## RbLiO in F-43m
hybrid DFT (HSE06) results
calculated minimum direct band gap: 3.631 eV
median photon energy hν for optical transitions: 8.352 eV

## KSrBi in F-43m
DFT (r2SCAN) results
calculated minimum direct band gap: 1.418 eV

## zirconium germanate (ZrGeO4) in Cmmm, +1.5% biaxial strain parallel to (001)
GAM results
calculated minimum direct band gap: 1.367 eV

## Na2ScInI6 in R3
DFT (r2SCAN) results
calculated minimum direct band gap: 2.067 eV

## spinel zinc orthostannate
WC results
calculated minimum direct band gap: 0.499 eV

## zinc selenide (ZnSe) in R3m, -1% biaxial strain parallel to (0001)
MS1 results
calculated minimum direct band gap: 1.699 eV
observed: unstrained ZnSe (F-43m): band gap = 2.69 eV (direct)

## SnWMoS6 in Cm
HISS results
calculated minimum direct band gap: 1.134 eV

## RaMgPH in P3m1, -1% biaxial strain parallel to (0001)
HSEsol results
calculated minimum direct band gap: 3.027 eV
strain energy per atom: 1.972 meV per atom
mean biaxial stress (tension positive): -1.246 GPa

## YWN3 in R3c, at 10 GPa
hybrid DFT (HSE06) results
calculated minimum direct band gap: 2.514 eV

## PbSiS4 in I-4
hybrid DFT (HSE06) results
calculated minimum direct band gap: 2.024 eV

## LiLa2CuO2S2 in P-4m2, +0.8% biaxial strain parallel to (100)
r2SCAN+D4 results
calculated minimum direct band gap: 2.383 eV

## CaCu2SiSe4 in I-42m
r2SCAN+D4 results
calculated minimum direct band gap: 1.751 eV

## RbKS in P4/nmm
hybrid DFT (HSE06) results
calculated minimum direct band gap: 3.109 eV

## Au2InAlS2Se2 in C2
hybrid DFT (HSE06) results
calculated minimum direct band gap: 2.752 eV

## cadmium chloride (CdCl2) in P42/mnm
DFT-LDA results
calculated minimum direct band gap: 2.105 eV
observed: CdCl2 (R-3m): band gap = 6.4 eV (single crystal, near-normal-incidence reflectance)

## barium hexafluorozirconate (BaZrF6) in Cmme, -1.5% biaxial strain parallel to (001)
DD-r2SCANH results
calculated minimum direct band gap: 11.93 eV